{"formula": "BaCaHfTiO6", "sg": "I-4", "xc": "PET-OMAD-S+D3(BJ) (machine-learned potential)", "volume per atom [Å³/atom]": 12.4}
{"formula": "orthorhombic Ge2Si", "sg": "Pmn2_1", "xc": "LDA", "volume per atom [Å³/atom]": 21.3}
{"formula": "germanium(II) sulfide", "case": "ultrathin sheet, -0.5% biaxial strain in its plane", "xc": "PBE", "avg. NN distance r_NN [Å]": 2.425, "geometric thickness (center to center of the outermost atoms) [Å]": 2.567, "minimum first-shell coordination distance d_min of S [Å]": 2.425, "distance from S to its farthest first-shell neighbor [Å]": 2.464}
{"formula": "triclinic In2Ga3AlAs6", "sg": "P1", "xc": "r2SCAN", "directionally averaged hole effective mass (harmonic mean) [m₀]": 0.136}
{"formula": "Mn3PtO", "sg": "P-4m2", "case": "on the lattice of Mn3PtN", "xc": "PBEsol", "magnetic moment [μ_B/atom]": 0.00}
{"formula": "rock-salt NaCl", "sg": "Fm-3m", "xc": "SCAN", "volume per atom [Å³/atom]": 21.8, "experiment": "volume 22.43 Å³/atom (298 K, diffraction)"}
{"formula": "monoclinic CuSbBr4", "sg": "P2/m", "case": "at 4 GPa", "xc": "LDA", "distance from Cu to its farthest first-shell neighbor [Å]": 2.522, "relative change in volume ΔV/V_0 [%]": -8.254}
{"formula": "hexagonal ordered TiTe0.25S0.75", "sg": "P-6m2", "xc": "PBE", "D(E) averaged from about 0.2 eV below to about 0.2 eV above E_F [states/eV per atom]": 0.629}
{"formula": "orthorhombic hafnium(IV) oxide", "sg": "Pca2_1", "case": "+2% biaxial strain in the (001) plane", "xc": "HSE06@PBE", "computed band gap [eV]": 6.27, "experiment": "unstrained HfO2 (phase not stated): band gap 5.8 eV (approximate)"}
{"formula": "ScGaO3", "sg": "R32", "xc": "SevenNet-l3i5 (machine-learned potential)", "volume per atom [Å³/atom]": 11.0}
{"formula": "trigonal ordered In0.25Ga0.75Se0.5S0.5", "sg": "P3m1", "case": "+3% uniaxial strain along [1-100]", "xc": "PBE+D3(BJ)", "volume per atom [Å³/atom]": 24.6}
{"formula": "HfTaCN", "sg": "P3m1", "xc": "PBEsol", "volume per atom [Å³/atom]": 11.5}